Calculated properties

Boltzmann equation in the hybrid HSE06, with Mg's mass set to 118.7 predicts that rhombohedral MgSn(BO3)2 (space group R-3, #148) (temperature: 300, grain: 20, mass of: Mg, mass: 118.7) has a mean lattice thermal conductivity at 300 K by the Boltzmann equation in HSE06, with one element's mass changed of 11.67 W/(m K), a lattice thermal conductivity in its best direction at 300 K by the Boltzmann equation in HSE06, with one element's mass changed of 12.49 W/(m K), a lattice thermal conductivity in its worst direction at 300 K by the Boltzmann equation in HSE06, with one element's mass changed of 10.03 W/(m K), a ratio of the best direction's lattice thermal conductivity to the worst's at 300 K by the Boltzmann equation in HSE06, with one element's mass changed of 1.24, a mean lattice thermal conductivity with one isotope of each element at 300 K by the Boltzmann equation in HSE06, with one element's mass changed of 12.46 W/(m K) and a mean width of the phonons, as a share of their frequency, at 300 K by the Boltzmann equation in HSE06, with one element's mass changed of 0.89 %. DFT-r2SCAN predicts that cubic TaNb2Re (space group Fm-3m, #225) has a shear modulus of 69 GPa and a Young's modulus of 189 GPa. DFT-HSE06 predicts that wurtzite aluminium arsenide (space group P6_3mc, #186) has a theoretical least direct gap of 2.54 eV and a theoretical band gap with spin-orbit coupling of 2.28 eV. In experiments on AlAs (phase not stated), the band gap is 2.22 eV (77 K, indirect, excitonic gap, photoluminescence). In experiments on AlAs (zincblende, F-43m), the smallest direct gap is 3.14 eV (300 K, transmission). DFT-r2SCAN predicts that rhombohedral LiCo3Ni4Si14 (space group R3, #146) has a shear modulus of 90 GPa and a Young's modulus of 230 GPa. rev-vdW-DF2 gives triclinic SbAs9Cl26 (space group P-1, #2) a formation energy of -0.78 eV/atom. DFT-r2SCAN predicts that Cu2SCl (space group Pmn21) has a shear modulus of 14 GPa and a Young's modulus of 38 GPa. DFT-r2SCAN predicts that antifluorite diberyllium boride has a shear modulus of 121 GPa and a Young's modulus of 286 GPa. Measurements on Be2B (Fm-3m) find a shear modulus of 123 GPa (ceramic, ultrasonic velocity). r²SCAN+U predicts that cubic NaNbSb2O6 (space group Pa-3, #205) has a density of 4.79 g/cm³ and an energy above competing phases of 48 meV/atom. DFT-r2SCAN predicts that tetragonal ScNb9 (space group P4/m, #83) has a density of 7.87 g/cm³, an energy above competing phases of 56 meV/atom, a cohesive energy of 6.11 eV/atom and a states at Fermi level of 1.39 per eV per atom. DFT-r2SCAN predicts that cubic Sr12Nd4O15 (space group Im-3m, #229) has a volume of 17.4 Å³/atom. DFT-r2SCAN predicts that Cu3Au3Nb2Se8 (space group P222) has a free path beyond which half of the heat is carried at 300 K by the Boltzmann equation in r2SCAN of 85.9 nm, a mean lattice thermal conductivity with one isotope of each element at 300 K by the Boltzmann equation in r2SCAN of 1.05 W/(m K) and a share of the heat-carrying phonons' scattering that is by four-phonon collisions at 300 K by the Boltzmann equation in r2SCAN of 21.2 %. optB86b-vdW gives Sr2N (space group P-3m1) a magnetic moment of 0.00 μB/atom. DFT-HSE06 gives monoclinic Bi4MgO9 (space group P2/c, #13) a theoretical least direct gap of 2.68 eV, a density of 8.34 g/cm³ and an energy above competing phases of 86 meV/atom. DFT-r2SCAN predicts that tetragonal SrCuSF (space group P4/nmm, #129) has a volume of 16.8 Å³/atom. Experiment gives SrCuSF (P4/nmm) a volume of 16.94 Å³/atom (diffraction). r²SCAN+rVV10 gives monoclinic BaIn2O4 (space group P2_1/c, #14) a theoretical Kane energy of the transition across the least direct gap of 0.08 eV. DFT-r2SCAN gives hexagonal ordered ZrAs0.25P0.75 (space group P-6m2, #187) a magnetic moment of 0.00 μB/atom. r²SCANh gives Na2InAlSn4 (space group P21) a volume of 28.4 Å³/atom. r²SCANh predicts that cubic BaHg3Ti4O12 (space group Im-3, #204) has a magnetic moment of 0.00 μB/atom. r²SCAN+rVV10 gives orthorhombic CdIn2SnN4 (space group Pmn2_1, #31) a volume of 15.5 Å³/atom. DFT-r2SCAN gives a rhombohedral CoNi(02-21) slab (space group R-3m, #166) a surface energy of 2.51 J/m2. DFT-r2SCAN gives an orthorhombic Dy2MgTa2WN6(010) slab (space group Cmcm, #63) a surface energy of 2.20 J/m2. r²SCAN+rVV10 predicts that tetragonal SrTe3O8 (space group P4_2/m, #84) has a formation energy of -1.61 eV/atom. isotropic Eliashberg theory in r²SCAN predicts that DyPd2Sn (space group Fm-3m) has a superconducting temperature by isotropic Eliashberg theory of 5.7 K. DFT-HSE06 predicts that hexagonal LiScSn3O8 (space group P6_3mc, #186) (temperature: 300) has a lattice thermal conductivity in its best direction at 300 K by the Boltzmann equation in HSE06 of 13.68 W/(m K), a mean lattice thermal conductivity with one isotope of each element at 300 K by the Boltzmann equation in HSE06 of 12.55 W/(m K), a share of the heat-carrying phonons' scattering that is by four-phonon collisions at 300 K by the Boltzmann equation in HSE06 of 3.1 %, a free path beyond which half of the heat is carried at 300 K by the Boltzmann equation in HSE06 of 103.9 nm, a lattice thermal conductivity along a at 300 K by the Boltzmann equation in HSE06 of 13.68 W/(m K) and a lattice thermal conductivity along b at 300 K by the Boltzmann equation in HSE06 of 13.68 W/(m K).